Computed values

According to rSCAN, a substitutional lead impurity at the thallium site (Pb(Tl)) (site 1 of 2) in NaTl₂BiI₆ in No. 146 (25% Pb) has a net spin moment of the cell of 1 μB and a largest spin moment on one atom of 0.245 μB.
According to HSEsol, a neutral tin antisite on the tantalum site (Sn(Ta)) in TaSn₂ in No. 140 (24-atom cell) has a density of states within about 0.4 eV of the Fermi level of 0.445 states/eV per atom.
According to DFT-PBEsol, the K₂SnBr₄(110) surface in No. 12 (8.1 Å film) has a calculated band gap of 2.92 eV.
At the DFT-PBEsol level, the CsAuC₂(110) surface in No. 123 (16.7 Å film) shows an ionization potential of 4.54 eV.
At the DFT-HSE06 level, CrB-type yttrium monosilicide in No. 63 shows a density of states within about 0.4 eV of the Fermi level of 0.413 states/eV per atom.
According to SevenNet-0 (machine-learned potential), LaSeO₃F in No. 11 has a volume of 19.9 Å³ per atom.
In experiments on Al2Se3 (phase not stated), the formation enthalpy is -135 kcal/mol (298 K). At the r2SCAN+rVV10 level, Al2Se3 in Cmc21 shows an energy of formation of -0.98 eV per atom.
According to PET-OMat-S (machine-learned potential), Au₃In₃Sn in No. 148 has a volume of 25.6 Å³ per atom.
At the N12 level, Si substituting for Ga (site 1 of 3) in Ca3Ga5 in P21/m (1 in 20) shows a density of states within about 0.4 eV of the Fermi level of 0.377 states/eV per atom.
At the DFT-HSE06 level, the (010) surface of CdGe2O5 in P-1 (9.9 Å film) shows a calculated band gap of 3.31 eV.
According to r2SCAN+D3(BJ), MgSbSe₃ in No. 148 has a volume of 26.4 Å³ per atom.
At the DFT-r2SCAN level, the MgCu₅(101̄0) surface in No. 155 (5.2 Å film) shows a density of states within about 0.2 eV of the Fermi level of 0.396 states/eV per atom.
According to MACE-MPA-0 (machine-learned potential), Ca₂Ni₄Al₃Ga in No. 21 has an energy of formation of -0.42 eV per atom.
According to SevenNet-l3i5 (machine-learned potential), the neutral germanium vacancy (V(Ge)) in Ca₂GeP₂ in No. 36 (30-atom cell, from the pure elements) has a defect formation energy of 0.49 eV.
At the HISS level, a neutral Zn vacancy in CaCuZnAl in R3m (32-atom cell) shows a density of states within about 0.4 eV of the Fermi level of 0.308 states/eV per atom.
According to DFT-r2SCAN, Hf₈InGaAl₂N₄ in No. 44 has an energy of formation of -1.22 eV per atom.
According to v2-sregTM, the neutral copper vacancy (V(Cu)) in Zr₂CuS₄ in No. 141 (28-atom cell) has a density of states within about 0.4 eV of the Fermi level of 0.364 states/eV per atom.
At the DFT (LDA) level, the neutral oxygen vacancy (V(O)) (site 2 of 3) in SrCaGa₄O₈ in No. 44 (28-atom cell) shows a calculated widest gap near the Fermi level of 2.608 eV and a calculated gap between filled and empty levels of 2.608 eV.
At the DFT-HSE06 level, the (100) surface of AgCuAl2Se4 in I-42m (8.4 Å film) shows a calculated smallest direct gap of 1.643 eV.
According to r2SCAN+D3(BJ), the neutral selenium vacancy (V(Se)) (site 8 of 9) in Hf₃Zr₂SSe₉ in No. 156 (45-atom cell) has a net spin moment of the cell of 1.987 μB and a largest spin moment on one atom of 0.261 μB.
According to DFT (LDA), a neutral ytterbium antisite on the manganese site (Yb(Mn)) in Yb₂MnS₄ thiospinel (28-atom cell, from the pure elements) (remark: doubtful: it includes the strain energy of another functional's geometry) has a defect formation energy of -3.21 eV.
At the PBEsol+DMFT level, ScRhPtSn in No. 119 shows a largest lasting moment of a d shell in the paramagnet of 0.077 μB, a largest instantaneous moment of a d shell of 1.161 μB and a mass enhancement of the quasiparticles of 1.047.
At the DFT-r2SCAN level, Ta substituting for W in WGe2 in I4/mmm (1 in 9) shows a density of states within about 0.4 eV of the Fermi level of 0.254 states/eV per atom.
According to DFT-r2SCAN, a substitutional gallium impurity at the cadmium site (Ga(Cd)) (site 2 of 2) in Mg₃Cd₂HgS₆ in No. 8 (1 in 6) has a substitution energy of 1.10 eV.
At the DFT-r2SCAN level, a substitutional gold impurity at the silver site (Au(Ag)) in AgSnBi in No. 216 (25% Au) (remark: doubtful) shows a density of states within about 0.4 eV of the Fermi level of 0.307 states/eV per atom.
Experiment gives undoped Sr2SnO4 (Cmce) an optical gap of 4.6 eV (roughly, at an unstated temperature, by optical absorption). At the DFT-HSE06 level, a substitutional zirconium impurity at the strontium site (Zr(Sr)) in distrontium stannate in No. 64 (1 in 8) shows a calculated widest gap near the Fermi level of 3.042 eV and a calculated gap between filled and empty levels of 3.042 eV.
According to vdW-DF2, the neutral sulfur vacancy (V(S)) (next to 1 Sn and 2 W) in a sheet of SnWMoS₆ (27-atom cell) has an electron affinity of 5.27 eV.
According to PET-OMat-S (machine-learned potential), Y₄AgIn in No. 123 has a bulk modulus of 49 GPa.
According to r2SCAN+D3(BJ), Hf₂Zr₂S₇Se in No. 8 has a lattice constant a of 13.41 Å, a lattice constant b of 3.659 Å, a lattice constant c of 12.68 Å, a density of 5.107 g/cm³, a mean distance to the nearest neighbour of 2.547 Å and a β of the conventional cell of 118.2 °.
According to vdW-DF-C09, Ba2Pt3ZnSi4 in C222 has a density of states within about 0.4 eV of the Fermi level of 0.474 states/eV per atom.
According to DFT-HSE06, a substitutional iridium impurity at the hafnium site (Ir(Hf)) in Co₂HfSi₂ in No. 139 (20% Ir) has a density of states within about 0.4 eV of the Fermi level of 0.311 states/eV per atom.
At the DFT-HSE06 level, the SrCaSb(100) surface in No. 139 (4.8 Å film) shows a calculated band gap of 0.52 eV.